Computed values

Formula & Space group & Case & Theory & Remark & Maximum zone-center phonon frequency (no LO-TO splitting) [cm-1] & experiment \\
\hline
In2Al5 & I4/mmm & - & SevenNet-l3i5 (machine-learned potential) & without LO-TO splitting & 264 & - \\
ZnHgNCl & P3m1 & - & PBE+D3(BJ) & without LO-TO splitting & 562 & - \\
CsCl-type CdSm & Pm$\bar{3}$m & - & MACE-MPA-0 (machine-learned potential) & without LO-TO splitting & 100 & - \\
Ga & Cmce & -1% strain applied along the [010] axis & PET-OMat-S (machine-learned potential) & without LO-TO splitting & 223 & unstrained Ga (Cmce): highest zone-centre phonon = 246 cm⁻¹ (Raman scattering) \\